Crystal & Space group & System & Functional & Remark & Result & experimental value \\
\hline
Nb2O5 (niobium oxide) & I4/mmm & - & DFT-PBE & - & formation energy -2.54 eV/atom & Nb2O5 (phase not stated): formation enthalpy = -455.2 kcal/mol, or -2.82 eV/atom (298 K, combustion calorimetry) \\
GaAlO3 & I4/mcm & at 16 GPa & HSE06@PBE & - & computed band gap 1.83 eV & GaAlO3 (alloy, R-3c): band gap = 6.45 eV (film, XPS energy-loss onset) \\
L10 FeNi & P4/mmm & - & DFT-PBE & - & volume 11.3 Å³/atom & volume = 11.49 Å³/atom (diffraction) \\
elpasolite BiAgCs2Br6 & - & -2.4% biaxial strain in the (001) plane & DFT-PBEsol & - & density 5.192 g/cm³; mean distance to the nearest neighbour 2.951 Å; shortest distance from Cs to its first shell of neighbours 3.860 Å; longest distance from Cs to its first shell of neighbours 3.947 Å; strain normal to the (001) plane 1.877 % & - \\
ordered Hf0.5Zr0.5O2 & P4/nbm & - & DFT (r2SCAN) & - & formation energy -3.81 eV/atom & - \\
L12 Ni3Ge & Pm-3m & at 4 GPa & DFT-PBE & doubtful & density of states within about 0.2 eV of the Fermi level 0.471 states/eV per atom & - \\
Mg3VO4 (magnesium vanadium oxide) & Pm-3m & - & DFT (r2SCAN) & - & magnetic moment 0.00 μB/atom & - \\
InAuO (indium gold oxide) & Cmme & at 3 GPa & DFT (r2SCAN) & - & volume 19.1 Å³/atom & - \\
HfTi3O8 & P2/c & P2/c order with 50% unlike pairs & DFT (r2SCAN) & doubtful: it includes the strain energy of another functional's geometry & energy relative to the C222 order 1.359 meV/atom & - \\
ZrSi5N8 & R-3m & - & DFT-PBE & - & density 4.328 g/cm³; mean distance to the nearest neighbour 1.853 Å; lattice constant a 5.679 Å; lattice constant c 14.16 Å; mean distance from the Zr site to its 6 nearest neighbours 2.104 Å & - \\
GdGaO3 & C2/m & - & DFT-PBEsol & - & lattice constant a 12.83 Å; lattice constant b 3.656 Å; lattice constant c 5.795 Å; density 6.735 g/cm³; mean distance to the nearest neighbour 1.966 Å; β of the conventional cell 94.17 ° & - \\
WMoO6 & P4/mmm & - & DFT (LDA) & doubtful & density of states within about 0.2 eV of the Fermi level 0.089 states/eV per atom & - \\
PbSn intermetallic & R-3m & +3% biaxial strain in the (10-10) plane & MACE-MPA-0 (machine-learned potential) & - & lowest optical phonon at the zone centre (negative if imaginary) 28.44 cm⁻¹ & - \\
ordered Ta0.5Nb0.5C & P-6m2 & at 5 GPa, started as P3m1 & PET-OMat-S (machine-learned potential) & - & volume 13.0 Å³/atom & - \\
IrRh2Sn & I4/mmm & +2.4% uniaxial strain along [001] & MACE-MPA-0 (machine-learned potential) & - & energy relative to the unstrained cell 5.093 meV/atom; uniaxial stress, positive in tension 4.514 GPa & - \\
Zr2MnCoSe2 (zirconium manganese cobalt selenide) & R3m & -3% biaxial strain in the (0001) plane & MACE-MPA-0 (machine-learned potential) & - & energy relative to the unstrained cell 15.13 meV/atom; mean in-plane stress, positive in tension -4.433 GPa & - \\